Ca3MgAg2 (P4/mmm) by PBEsol -> C33 41.88 GPa, C44 20.55 GPa, Voigt-Reuss-Hill Poisson ratio ν_VRH 0.291, vL (polycrystal) 3.834 km/s, polycrystalline transverse sound velocity 2.082 km/s, Debye temperature (elastic) 232.9 K
V8Cr (I4/mmm) by PBEsol -> C33 322.3 GPa, C44 19.34 GPa, Voigt-Reuss-Hill Poisson ratio ν_VRH 0.412, vL (polycrystal) 6.199 km/s, polycrystalline transverse sound velocity 2.401 km/s, Debye temperature (elastic) 347.2 K
Cu7Zn2 (P-62m) by PBEsol -> C33 262.6 GPa, C44 25.95 GPa, Voigt-Reuss-Hill Poisson ratio ν_VRH 0.360, vL (polycrystal) 4.874 km/s, polycrystalline transverse sound velocity 2.278 km/s, Debye temperature (elastic) 335.3 K
YZr2Ni9 (R-3m) by PBEsol -> C33 311.5 GPa, C44 68.50 GPa, Voigt-Reuss-Hill Poisson ratio ν_VRH 0.317, vL (polycrystal) 5.806 km/s, polycrystalline transverse sound velocity 3.003 km/s, Debye temperature (elastic) 423.8 K
TiNb7 (I4/mmm) by PBEsol -> C33 241.7 GPa, C44 14.59 GPa, Voigt-Reuss-Hill Poisson ratio ν_VRH 0.427, vL (polycrystal) 4.987 km/s, polycrystalline transverse sound velocity 1.785 km/s, Debye temperature (elastic) 233.1 K
CsCdAs (P4/nmm) by PBEsol -> C33 23.83 GPa, C44 9.97 GPa, Voigt-Reuss-Hill Poisson ratio ν_VRH 0.224, vL (polycrystal) 2.609 km/s, polycrystalline transverse sound velocity 1.557 km/s, Debye temperature (elastic) 164.1 K
Ir2ZnAl (P4/mmm) by r²SCAN -> C33 380.4 GPa, C44 133.7 GPa, Voigt-Reuss-Hill Poisson ratio ν_VRH 0.284, vL (polycrystal) 5.224 km/s, polycrystalline transverse sound velocity 2.868 km/s, Debye temperature (elastic) 399.8 K
MgSc4PdCu2 (R-3m) by PBEsol -> C33 141.8 GPa, C44 27.75 GPa, Voigt-Reuss-Hill Poisson ratio ν_VRH 0.331, vL (polycrystal) 5.062 km/s, polycrystalline transverse sound velocity 2.543 km/s, Debye temperature (elastic) 323.6 K
YSc4Al3N8 (R3m) by PBEsol -> C33 476.4 GPa, C44 143.4 GPa, Voigt-Reuss-Hill Poisson ratio ν_VRH 0.224
Nb2V3Rh (P63/mmc) by HSE06 -> C33 394.3 GPa, C44 79.06 GPa, Voigt-Reuss-Hill Poisson ratio ν_VRH 0.332
VWGe4 (P4/mmm) by PBEsol -> C33 348.1 GPa, C44 163.9 GPa, Voigt-Reuss-Hill Poisson ratio ν_VRH 0.188, vL (polycrystal) 5.901 km/s, polycrystalline transverse sound velocity 3.657 km/s, Debye temperature (elastic) 491.4 K
TiNbV (P4/nmm) by PBEsol -> C33 207.9 GPa, C44 21.33 GPa, Voigt-Reuss-Hill Poisson ratio ν_VRH 0.400, vL (polycrystal) 5.376 km/s, polycrystalline transverse sound velocity 2.199 km/s, Debye temperature (elastic) 296.1 K [experiment: TiNbV (alloy, Im-3m): Poisson's ratio 0.36 (Hill average of constants from in-situ neutron diffraction)]
ScAuGa (P-62m) by PBEsol -> C33 143.2 GPa, C44 76.89 GPa, Voigt-Reuss-Hill Poisson ratio ν_VRH 0.275
BaAu2Sn (P63/mmc) by HSE06 -> C33 66.25 GPa, C44 16.69 GPa, Voigt-Reuss-Hill Poisson ratio ν_VRH 0.311
NbVO5 (P4/nmm) by PBEsol -> C33 109.8 GPa, C44 35.89 GPa, Voigt-Reuss-Hill Poisson ratio ν_VRH 0.287, vL (polycrystal) 6.284 km/s, polycrystalline transverse sound velocity 3.435 km/s, Debye temperature (elastic) 481.4 K
Li2TlCl3 (P-4m2) by r²SCAN -> C33 38.38 GPa, C44 12.58 GPa, Voigt-Reuss-Hill Poisson ratio ν_VRH 0.328, vL (polycrystal) 3.245 km/s, polycrystalline transverse sound velocity 1.643 km/s, Debye temperature (elastic) 192.4 K
In2Ga5P3Sb4 (R3m) by PBEsol -> C33 116.8 GPa, C44 28.57 GPa, Voigt-Reuss-Hill Poisson ratio ν_VRH 0.267, Vickers hardness (empirical model) 4.860 GPa
AuAg4 (I4/mmm) by PBEsol -> C33 155.1 GPa, C44 50.73 GPa, Voigt-Reuss-Hill Poisson ratio ν_VRH 0.379, vL (polycrystal) 3.745 km/s, polycrystalline transverse sound velocity 1.653 km/s, Debye temperature (elastic) 217.3 K
Y3PdAg2 (P4/mmm) by PBEsol -> C33 116.0 GPa, C44 34.94 GPa, Voigt-Reuss-Hill Poisson ratio ν_VRH 0.335, vL (polycrystal) 4.110 km/s, polycrystalline transverse sound velocity 2.047 km/s, Debye temperature (elastic) 243.2 K
Sr2RuNiSi2 (P-4m2) by PBEsol -> C33 28.71 GPa, C44 23.97 GPa, Voigt-Reuss-Hill Poisson ratio ν_VRH 0.182, vL (polycrystal) 4.072 km/s, polycrystalline transverse sound velocity 2.540 km/s, Debye temperature (elastic) 293.5 K
Y2Pt4InAl (P-3m1) by PBEsol -> C33 192.7 GPa, C44 54.09 GPa, Voigt-Reuss-Hill Poisson ratio ν_VRH 0.359, vL (polycrystal) 4.088 km/s, polycrystalline transverse sound velocity 1.918 km/s, Debye temperature (elastic) 240.8 K
Pd3In (P63/mmc) by PBEsol -> C33 281.0 GPa, C44 40.87 GPa, Voigt-Reuss-Hill Poisson ratio ν_VRH 0.383, vL (polycrystal) 4.477 km/s, polycrystalline transverse sound velocity 1.951 km/s, Debye temperature (elastic) 262.1 K
BaAlP2O8 (P-3m1) by PBEsol -> C33 88.38 GPa, C44 37.17 GPa, Voigt-Reuss-Hill Poisson ratio ν_VRH 0.267, vL (polycrystal) 6.233 km/s, polycrystalline transverse sound velocity 3.517 km/s, Debye temperature (elastic) 489.9 K
V4CrMn (P4/mmm) by PBEsol -> C33 383.7 GPa, C44 32.98 GPa, Voigt-Reuss-Hill Poisson ratio ν_VRH 0.379, vL (polycrystal) 6.622 km/s, polycrystalline transverse sound velocity 2.924 km/s, Debye temperature (elastic) 428.5 K